{"formula": "GeInTe3", "sg": "P-31m, #162", "xc": "r2SCAN+rVV10", "ΔHf [eV/atom]": -0.26}
{"formula": "N5Zr6", "sg": "C2/m, #12", "xc": "r²SCAN", "ΔHf [eV/atom]": -1.80}
{"formula": "Ca3Li4N6Si2", "sg": "C2/m, #12", "xc": "r²SCAN", "ΔHf [eV/atom]": -1.16}
{"formula": "n = 2 Ruddlesden–Popper O7Sr3Ti2", "xc": "r2SCANh", "ΔHf [eV/atom]": -3.42}
{"formula": "NdBiO2Cl2", "sg": "P4mm", "xc": "r²SCAN", "ΔHf [eV/atom]": -2.41}
{"formula": "Y2Ge2O7", "sg": "P-1", "xc": "r²SCAN", "ΔHf [eV/atom]": -2.79}
{"formula": "calcium-ferrite-type CaGa2O4", "sg": "Pnma, #62", "xc": "r²SCAN", "ΔHf [eV/atom]": -2.44}
{"formula": "Ta4FeGe", "sg": "P4/mcc", "xc": "r²SCAN", "ΔHf [eV/atom]": -0.20}
{"formula": "HfIrSn", "sg": "P-62m, #189", "xc": "r²SCAN", "ΔHf [eV/atom]": -0.75}
{"formula": "CdS4Tm2 thiospinel", "xc": "r2SCAN+D4", "ΔHf [eV/atom]": -1.98}
{"formula": "ordered GaSb0.5P0.5", "sg": "R3m, #160", "xc": "r²SCAN", "ΔHf [eV/atom]": -0.29}
{"formula": "CaTcO3", "sg": "Pnma", "xc": "r²SCAN", "ΔHf [eV/atom]": -2.43}
{"formula": "MgMn2O8P2", "sg": "P2_1/c, #14", "xc": "r2SCAN+U", "ΔHf [eV/atom]": -2.60}
{"formula": "Sr16Cu8O23", "sg": "P-1", "xc": "r2SCAN+U", "ΔHf [eV/atom]": -2.37}
{"formula": "RhTe2Tl", "sg": "R-3m, #166", "xc": "r2SCAN+rVV10", "ΔHf [eV/atom]": -0.36}
{"formula": "Ag2SiTe4Zn", "sg": "I-4, #82", "xc": "r2SCAN+rVV10", "ΔHf [eV/atom]": -0.20}
{"formula": "NaCaTiTaO6", "sg": "Pc", "xc": "r²SCAN", "ΔHf [eV/atom]": -3.17}
{"formula": "SrCl2·6H2O", "sg": "P321, #150", "xc": "r2SCAN+rVV10", "ΔHf [eV/atom]": -1.35, "measured": "formation enthalpy -2624 kJ/mol for SrCl2H12O6, or -1.295 eV per atom"}
{"formula": "Mg3Fe4V6O24", "sg": "P-1", "xc": "r2SCANh", "ΔHf [eV/atom]": -2.45}
{"formula": "Ag3Ba3Zn", "sg": "Cmcm, #63", "xc": "r²SCAN", "ΔHf [eV/atom]": -0.22}
{"formula": "Hf2N3Y", "sg": "P6_3mc, #186", "xc": "r²SCAN", "ΔHf [eV/atom]": -1.94}
{"formula": "Hf3Co4Si4", "sg": "Immm", "xc": "r²SCAN", "ΔHf [eV/atom]": -0.74}
{"formula": "BaCu4O17P4Ti", "sg": "P42_12, #90", "xc": "r2SCAN+U", "ΔHf [eV/atom]": -2.28}
{"formula": "Ga2Ta3", "sg": "P4/mbm, #127", "xc": "r²SCAN", "ΔHf [eV/atom]": -0.36}
{"formula": "Lu2Pt2O7", "sg": "Fd-3m", "xc": "r2SCANh", "ΔHf [eV/atom]": -2.23}
{"formula": "CeHf3N4", "sg": "R-3m, #166", "xc": "r²SCAN", "ΔHf [eV/atom]": -1.89}
{"formula": "NaTl2Pb", "sg": "I4/mmm", "xc": "r²SCAN", "ΔHf [eV/atom]": -0.13}
{"formula": "Y4Ni3Ge", "sg": "Pm", "xc": "r²SCAN", "ΔHf [eV/atom]": -0.53}
{"formula": "O5Si2Sr", "sg": "Cmce, #64", "xc": "r²SCAN", "ΔHf [eV/atom]": -3.06}
{"formula": "Bi2Rh3S2", "sg": "I2_13, #199", "xc": "r²SCAN", "ΔHf [eV/atom]": -0.41}
{"formula": "InSiTe3", "sg": "P-31m, #162", "xc": "r2SCAN+rVV10", "ΔHf [eV/atom]": -0.30}
{"formula": "AgAlTe2", "sg": "I-42d, #122", "xc": "r2SCANh", "ΔHf [eV/atom]": -0.49}